First-principles data

Task: estimate the MACE-MPA-0 (machine-learned potential) result for tetragonal IrV ([110], [001] shear strain component = +3.6%).
Answer: strain energy 6.242 meV atom⁻¹ and τ 4.028 GPa

Q: What does r2SCAN give for Sc2MgO4 (R3m)?
A: The average volume per atom is 12.1 A^3/atom.

Task: estimate the PBEsol result for SnZrCl6 (R-3).
Answer: Hill shear modulus 10.02 GPa, E_VRH 24.66 GPa, elastic tensor component C11 26.64 GPa, elastic tensor component C12 4.35 GPa and elastic tensor component C13 11.88 GPa

Task: estimate the PBEsol result for Al₃Ca₃Cd₂Zn (#189).
Answer: room-temperature resistivity 19.2 micro-ohm cm

Q: What does HSE06 give for AsAu (#164) (remark: doubtful: it includes the strain energy of another functional's geometry)?
A: The formation enthalpy is 0.08 eV/atom.

Task: estimate the PET-OMat-S (machine-learned potential) result for CoInSi (#11) ((010) plane strained biaxially by +3%).
Answer: lowest ω_opt(Γ) (< 0 if imaginary) 93.05 cm-1

Q: What does HSE06 give for Nb₂O₁₂Sc₅ (#12) ((100) plane strained biaxially by -1.5%)?
A: The average volume per atom is 11.3 A^3/atom.

Task: estimate the r2SCAN result for BaAs2P (C2/m).
Answer: average volume per atom 27.2 A^3/atom

Task: estimate the PET-OMat-S (machine-learned potential) result for Al₂In₃N₅ (#119).
Answer: average volume per atom 13.7 A^3/atom

Task: estimate the HSE06 result for Ca₂GeSe₄Sn (#10).
Answer: formation enthalpy -1.18 eV/atom

Q: What does r2SCAN+SOC give for AgAlInZr (#47)?
A: The average volume per atom is 19.2 A^3/atom.

Task: estimate the DD-r2SCANH result for Al₂O₃ (#194) (P = 4 GPa).
Answer: calculated minimum direct energy gap 8.200 eV
Experiment gives Al2O3 (α, R-3c) at ambient pressure a band gap of 8.8 eV (300 K).

Q: What does LDA give for spinel Ga₂O₄Zn (uniaxial strain ε = -1.5% along [111])?
A: The calculated minimum direct energy gap is 2.651 eV.

Q: What does r2SCAN+D4 give for AlAs₄Ga₂In (#111) (remark: doubtful)?
A: The one-third of the trace of the high-frequency dielectric tensor is 10.89 and the directionally averaged long-wavelength refractive index is 3.300.

Task: estimate the HSE06 result for AgNi₆Sb (#187) (cell parameters taken from Ni₆InSb).
Answer: calculated bandgap energy 0.00 eV

Task: estimate the PET-MAD-S 1.6 (machine-learned potential) result for BeHg₂SSe₂ (#156).
Answer: formation enthalpy -0.39 eV/atom

Task: estimate the optB86b-vdW result for BaCoCu₂O₄ (#123) (cell parameters taken from SrCoCu₂O₄).
Answer: net magnetic moment μ 0.22 μB per atom

Task: estimate the r2SCAN result for La4NiPt3Si4 (C2) (at 1.5 GPa).
Answer: lowest ω_opt(Γ) (< 0 if imaginary) 66.68 cm-1

Task: estimate the HSE06 result for BrCd₂ClF₄Rb₂ (#107).
Answer: calculated bandgap energy 4.63 eV

Q: What does PBEsol give for Ge₂ScY (#38)?
A: The aggregate shear-wave velocity V_S is 3.222 km/s and the Debye temperature from elastic constants is 389.2 K.

Task: estimate the LDA result for Ga2Al2AsSb3 (P3m1).
Answer: Debye temperature from elastic constants 287.5 K

Q: What does PET-MAD-S 1.6 (machine-learned potential) give for Ba₂Cd (#12)?
A: The average volume per atom is 46.5 A^3/atom.
Measurements on Ba2Cd (I4/mmm) find a volume of 46.23 Å³/atom (diffraction).

Task: estimate the HISS result for CuMo₃Ti₄ (#47).
Answer: calculated bandgap energy 0.00 eV

Q: What does SevenNet-l3i5+D3(BJ) (machine-learned potential) give for Ge₃S₄Se₄Si (#44) (remark: doubtful: it relaxed to a cell whose proportions differ from the given one's by over 8%)?
A: The K_0 is 16 GPa.

Q: What does OFR2 give for CrF₆Sb (#148) ([1-100], [0001] shear strain component = +4.5%)?
A: The maximum site-projected spin moment is 2.816 μ_B.

Q: What does r2SCAN give for CdLuNO (#51) (remark: doubtful: two programs disagree under PBEsol)?
A: The static relative permittivity is 19.0.

Task: estimate the PBEsol result for Al₅As₃N₂ (#160) (cell parameters taken from Al₅N₂P₃).
Answer: lowest ω_opt(Γ) (< 0 if imaginary) 31.28 cm-1

Q: What does r2SCAN give for 9R-BaRuO3 (R-3m) (-2.4% uniaxial strain along [11-20]) (remark: without LO-TO splitting)?
A: The highest Γ-point phonon frequency is 657 cm-1.
In experiments on unstrained BaRuO3 (9-layer polytype, R-3m), the highest zone-centre phonon is 625 cm⁻¹ (single crystal, 300 K, Raman scattering).

Task: estimate the PBEsol result for Cu₂Sr (#191).
Answer: K_0 53 GPa

Q: What does MACE-MPA-0 (machine-learned potential) give for AlGaNa₂O₄ (#82)?
A: The elastic tensor component C44 is 59.12 GPa, the ν_VRH is 0.291, the longitudinal wave speed c_L in a polycrystal is 6.101 km/s, the aggregate shear-wave velocity V_S is 3.313 km/s and the Debye temperature from elastic constants is 465.9 K.

Q: What does SG4 give for AlIn₂PSb₂ (#44)?
A: The average volume per atom is 29.2 A^3/atom.

Q: What does HISS give for BaCuGeSn₂ (#107)?
A: The average volume per atom is 24.7 A^3/atom.